With SevenNet-l3i5 (machine-learned potential), we obtain for the yttrium aluminum nitride Y3AlN4 (Pm) a cell volume per atom of 15.8 A^3/atom.

Measurements on Sc2O3 (Ia-3) at ambient pressure find a volume of 11.80 Å³/atom (diffraction). With rigid-ion Morse (force field), we obtain for the scandium oxide Sc2O3 (C2/m) (at 4 GPa) a cell volume per atom of 11.9 A^3/atom.

With vdW-DF-C09, we obtain for AlGa3N3As (P3m1) a cell volume per atom of 13.8 A^3/atom.

With rev-vdW-DF2, we obtain for the tin cadmium telluride SnCdTe2 (P-6m2) (at 2 GPa) a cell volume per atom of 34.8 A^3/atom.

Calculations on CuGeO2 (P4/nmm) with MACE-MPA-0 (machine-learned potential) yield a cell volume per atom of 14.9 A^3/atom.

Calculations on intermetallic CaZn2Pb2 (P4/nmm) with PET-OMAD-S (machine-learned potential) yield a cell volume per atom of 25.0 A^3/atom.

As measured, unstrained Fe2PO5 (I41/amd) has a volume of 11.13 Å³/atom (17 K, diffraction). Calculations on beta-Fe2PO5 (+0.8% uniaxial strain along [001]) with r2SCAN yield a cell volume per atom of 11.2 A^3/atom.

Calculations on ordered Sc0.5In0.5N (P4/mmm) (-0.5% uniaxial strain along [001]) with PET-MAD-S 1.6 (machine-learned potential) yield a cell volume per atom of 12.0 A^3/atom.

Calculations on ZrTaCSi (R3m) with PBEsol yield a cell volume per atom of 14.7 A^3/atom.

Calculations on intermetallic TaCoAl (Cmmm) (at 3 GPa) with PBEsol yield a cell volume per atom of 13.7 A^3/atom.

With PBE, we obtain for the gallium aluminum oxide GaAlO3 (R-3) (-0.8% biaxial strain in the (0001) plane) a cell volume per atom of 9.3 A^3/atom.

Calculations on HfGeSi (Fdd2) with PBE yield a cell volume per atom of 17.1 A^3/atom.

With rigid-ion Morse (force field), we obtain for the titanium tin oxide Ti2Sn3O10 (Cmmm) a cell volume per atom of 11.3 A^3/atom.

Calculations on Cd6S3Te2Se (P31m) with revPBE+D3 yield a cell volume per atom of 28.1 A^3/atom.

When unstrained BN (P63/mmc) is measured, the volume is 9.04 Å³/atom (diffraction). With rev-vdW-DF2, we obtain for hexagonal BN (-2% uniaxial strain along [1-100]) a cell volume per atom of 8.8 A^3/atom.

Calculations on the tin tungsten molybdenum sulfide SnW2MoS8 (P3m1) (-1% uniaxial strain along [11-20]) with PBE+D3(BJ) yield a cell volume per atom of 18.3 A^3/atom.

Calculations on Ba3SrO2I4 (Cm) (-3.6% uniaxial strain along [010]) with PBE yield a cell volume per atom of 36.5 A^3/atom.

With SevenNet-l3i5 (machine-learned potential), we obtain for the cerium aluminum germanide CeAlGe (I41md) (+1.5% uniaxial strain along [100]) a cell volume per atom of 22.5 A^3/atom.

Calculations on PtNiSi2 (Pmc21) (-0.75% biaxial strain in the (001) plane) with PBE yield a cell volume per atom of 13.6 A^3/atom.

With PBEsol, we obtain for MoSi2C3 (P3m1) a cell volume per atom of 11.1 A^3/atom.

With MACE-MPA-0 (machine-learned potential), we obtain for intermetallic CoNi2Cu3Sn2 (Pm) (-3% uniaxial strain along [100]) a cell volume per atom of 13.3 A^3/atom.

Calculations on TaMoC2 (P4/mmm) with PBE yield a cell volume per atom of 10.7 A^3/atom.

With PET-OMAD-S (machine-learned potential), we obtain for intermetallic Mo3Ag (Pm-3n) a cell volume per atom of 15.4 A^3/atom.

With optB88-vdW, we obtain for ordered Zn0.5Hg0.5S (P3m1) a cell volume per atom of 23.8 A^3/atom.

With PBEsol, we obtain for NaMnP (P4/nmm) (-1.5% biaxial strain in the (100) plane) a cell volume per atom of 15.8 A^3/atom.

With PBEsol, we obtain for the cesium silver yttrium iodide Cs2AgYI6 (P4/mmm) a cell volume per atom of 42.9 A^3/atom.

Calculations on Re2STe3 (P3m1) with rVV10 yield a cell volume per atom of 24.4 A^3/atom.

Calculations on ordered Ge0.25Si0.75O2 (P-4m2) with rigid-ion Morse (force field) yield a cell volume per atom of 17.9 A^3/atom.

Calculations on the barium bismuth tantalum oxide Ba2BiTaO6 (P21/c) with vdW-DF-C09 yield a cell volume per atom of 15.6 A^3/atom.

In the lab, unstrained NbLiO3 (R3c) shows a volume of 10.55 Å³/atom (diffraction). Calculations on rhombohedral NbLiO3 (R3c) (-1% uniaxial strain along [11-20]) with PET-MAD-S 1.6+D3(BJ) (machine-learned potential) yield a cell volume per atom of 10.3 A^3/atom.

Calculations on the lanthanum nickel silicide La2NiSi6 (Amm2) with PBEsol yield a cell volume per atom of 19.0 A^3/atom.

With PET-OMat-S (machine-learned potential), we obtain for the tungsten niobium carbide W2Nb2C3 (I4/mmm) a cell volume per atom of 12.2 A^3/atom.